Calculated properties

Calculations on Pb2FeWO6 (Fm-3m) with DFT (r2SCAN) yield a net spin moment of 0.4 μB per atom.
Calculations on FeGa (Cmcm) with vdW-DF-C09 (remark: not the ground state) yield a net spin moment of 1.0 μB per atom.
With DFT (LDA), we obtain for ReAg8 (I4/mmm) a net spin moment of 0.2 μB per atom.
Calculations on Na2TiCrS4 (P2/m) with optB88-vdW yield a net spin moment of 0.5 μB per atom.
When unstrained CoPt (P4/mmm) is measured, the net moment is 1.2 μB/atom. Calculations on fct CoPt (+2% uniaxial strain along [001], other dimensions held) with TM yield a net spin moment of 1.1 μB per atom.
With optB88-vdW, we obtain for Fe3Cu3Sb2As (P-6) (remark: not the ground state) a net spin moment of 0.9 μB per atom.
With DFT (r2SCAN), we obtain for TiCu2Pd (P4/mmm) a net spin moment of 0.4 μB per atom.
Calculations on Mn2FeZn (P4/mmm) with AM05 yield a net spin moment of 1.5 μB per atom.
Calculations on TiCu7 (Fm-3m) with hybrid DFT (HSE06) yield a net spin moment of 0.3 μB per atom.
Calculations on NiCo4 (I4/m) with DFT (LDA) yield a net spin moment of 1.4 μB per atom.
With DFT (PBEsol), we obtain for RuCo2Ag (P3m1) a net spin moment of 0.7 μB per atom.
With DFT (PBEsol), we obtain for Sc2Mn3RuSi4 (C222) (remark: doubtful: it relaxed to a cell whose proportions differ from the given one's by over 8%) a net spin moment of 0.6 μB per atom.
Calculations on WHfMoO6 (P312) with DFT (LDA) yield a net spin moment of 0.0 μB per atom.
With hybrid DFT (HSE06), we obtain for Sr2K2NiO2Se2 (I4/mmm) a net spin moment of 0.2 μB per atom.
Calculations on FeNiP (P4/nmm) with DFT (PBEsol) yield a net spin moment of 0.3 μB per atom.
Calculations on VCrIr3Co3 (P-6m2) with mBEEF (remark: doubtful) yield a net spin moment of 0.3 μB per atom.
Calculations on VMoSSe3 (P3m1) (on the lattice of NbMoSSe3) with r2SCAN+D3(BJ) yield a net spin moment of 0.2 μB per atom.
With AM05, we obtain for Cr2S3 (chromic sulfide) (R-3c) a net spin moment of 1.2 μB per atom.
Calculations on BaCoPtP2 (I-4m2) (on the lattice of BaCoNiP2) with PBEsol+SOC yield a net spin moment of 0.1 μB per atom.
Calculations on cubic tetranickel nitride (-2.4% biaxial strain in the (001) plane, other dimensions held) with DFT (r2SCAN) yield a net spin moment of 0.3 μB per atom.
Calculations on CsTbS2 (P63/mmc) with DFT (PBEsol) yield a net spin moment of 1.5 μB per atom.
Calculations on Ag2Rh3Zn (P4/mmm) (on the lattice of Ag2Cu3Zn) with hybrid DFT (HSE06) yield a net spin moment of 0.4 μB per atom.
Experimentally, unstrained Co2FeSi (L2_1 Heusler, Fm-3m) has a saturation moment per atom of 1.492 μB (5 K, SQUID magnetometry). With OFR2, we obtain for L21 Co2FeSi (-3.6% uniaxial strain along [001], other dimensions held) a net spin moment of 1.4 μB per atom.
With LDA+U, we obtain for GdLuCo2Si2 (Imma) a net spin moment of 1.2 μB per atom.